First-principles data

Measurements on Sr4Ti3O10 (Ruddlesden-Popper n=3, I4/mmm) at ambient pressure find a = 3.9 Å.
Task: estimate the r2SCAN meta-GGA result for Sr4Ti3O10 (space group I4/mmm) (at 12 GPa).
Answer: lattice constant a 3.829 Å, lattice constant c 27.60 Å, density 5.368 g/cm³, mean distance to the nearest neighbour 2.066 Å, shortest distance from Sr to its first shell of neighbours 2.389 Å and longest distance from Sr to its first shell of neighbours 2.723 Å

Q: What does r2SCAN meta-GGA give for Hf3Pb2CaO9 (space group Cmmm, No. 65) (at 3 GPa)?
A: The volume is 14 Å³ per atom.

Q: What does DFT (PBEsol) give for PtLaAs (space group I4_1md, No. 109)?
A: The volume is 22 Å³ per atom.

When ZrSiO4 (zircon, I41/amd) at ambient pressure is measured, the refractive index is 1.95 (at 589 nm).
Task: estimate the DD-r2SCANH result for reidite (ZrSiO4) (at 16 GPa).
Answer: onset of strong absorption (10 per μm) 7.330 eV, reflectance at 589 nm 9.779 %, refractive index at 589 nm 1.910, extinction coefficient at 589 nm 0.000, refractive index at 193 nm 2.166 and extinction coefficient at 193 nm 0.000

Q: What does PBEsol+DMFT give for Cd3CrTe4 (space group P-43m, No. 215) (on the lattice of CrCu3Te4)?
A: The calculated band gap is 0.0 eV.

Q: What does DFT (PBEsol) give for Al5RhRu5Nb (space group I-4m2, No. 119)?
A: The volume is 14 Å³ per atom.

Task: estimate the r2SCAN+D3(BJ)-ATM result for C10H6As4Se4 (space group Fmmm, No. 69).
Answer: volume 18 Å³ per atom

Q: What does SevenNet-l3i5 (machine-learned potential) give for MgInCl5 (space group Immm)?
A: The volume is 28 Å³ per atom.

Q: What does r2SCAN+D4 give for C4H6O2Te2 (space group P-1, No. 2) (remark: without LO-TO splitting)?
A: The highest zone-center phonon is 3152 cm⁻¹.

Q: What does HSE06 hybrid DFT give for SnNiRu2Si2 (space group P4/mmm, No. 123) (on the lattice of Ru2NiGeSi2) (remark: doubtful: a control may not isolate what it is meant to, or may not be quite as described)?
A: The shear modulus (Hill average) is 86.52 GPa, the Young's modulus (Hill average) is 238.1 GPa, the elastic constant C11 is 479.0 GPa, the elastic constant C12 is 196.4 GPa, the elastic constant C13 is 268.2 GPa and the elastic constant C33 is 461.4 GPa.

Q: What does WC give for Ta5Ti3 (space group P4/mmm, No. 123)?
A: The density of states within about 0.2 eV of the Fermi level is 1.925 states/eV per atom.

Task: estimate the sX-LDA result for antifluorite Rb2O (space group Fm-3m).
Answer: calculated band gap 2.3 eV

Q: What does HSE06 hybrid DFT give for ReLi4Cs2O6 (space group P-3m1, No. 164) (on the lattice of Cs2Li4UO6)?
A: The magnetic moment is 0.1 μB per atom.

Task: estimate the HSE06@PBE result for AlTe (space group C2/m, No. 12) (on the lattice of GaTe).
Answer: calculated smallest direct gap 2.157 eV

Q: What does r2SCAN meta-GGA give for NiPt (space group R-3m, No. 166) (spins alternating (10-11) planes) (remark: doubtful: it includes the strain energy of another functional's geometry)?
A: The energy relative to the ferromagnetic start is 130.6 meV per Ni atom.

Q: What does evGW@r2SCAN give for SiGe3N4O2 (space group P1, No. 1) (+1.5% biaxial strain in the (001) plane)?
A: The calculated band gap is 6.0 eV.

In the lab, TiO2 (P42/mnm) shows a volume of 10.38 Å³/atom (diffraction).
Task: estimate the SevenNet-0 (machine-learned potential) result for rutile (TiO2).
Answer: volume 11 Å³ per atom

Task: estimate the N12 result for InNa2H5 (space group P4/mmm, No. 123) (remark: doubtful).
Answer: mean electronic relative permittivity 3.543 and long-wavelength refractive index (mean over directions) 1.882

When C4H6N4O3S2 (P-1) at ambient pressure is measured, the volume is 10.81 Å³/atom (100 K, diffraction).
Task: estimate the r2SCAN+D3(BJ)-ATM result for C4H6N4O3S2 (space group P-1) (at 4 GPa).
Answer: volume 9 Å³ per atom

Measurements on unstrained PbSe0.5Te0.5 (alloy, Fm-3m) find a band gap of 0.3 eV (300 K, optical gap).
Task: estimate the HSE06 hybrid DFT result for Pb2TeSe (space group Ima2, No. 46) (on the lattice of In2TeSe).
Answer: calculated band gap 0.0 eV

Task: estimate the SevenNet-0 (machine-learned potential) result for Ta2W5 (space group C2/m).
Answer: lowest optical phonon at the zone centre (negative if imaginary) 77.16 cm⁻¹

Task: estimate the PET-MAD-S 1.6 (machine-learned potential) result for Ba3SiF2 (space group Immm).
Answer: volume 28 Å³ per atom

Q: What does PET-OMat-S (machine-learned potential) give for TiZnCu2S2Se2 (space group Ama2, No. 40)?
A: The formation energy is -0.6 eV per atom.

Q: What does DFT (PBEsol) give for ZnSnPbSe3 (space group P3m1, No. 156)?
A: The volume is 31 Å³ per atom.